We ran PBE+D3(BJ) on InGaS2 (P-6m2) and found that its calculated band gap is 1.00 eV.
We ran PBE on ordered Ge0.5Si0.5O2 (P-421m) and found that its calculated band gap is 2.88 eV.
We ran MACE-MPA-0 (machine-learned potential) on SnSiO4 (Cmmm) (-1.5% biaxial strain in the (010) plane) and found that its energy relative to the unstrained cell is 10.28 meV/atom and its mean in-plane stress, positive in tension is -11.09 GPa.
We ran PBE0@PBE on ordered In0.75Al0.25P (P-43m) (+2.4% equibiaxial strain in (001), other strain components zero) and found that its calculated smallest direct gap is 2.134 eV. When In0.75Al0.25P (alloy, P63mc) is measured, the band gap is 2.05 eV (nanostructure, 300 K, cathodoluminescence).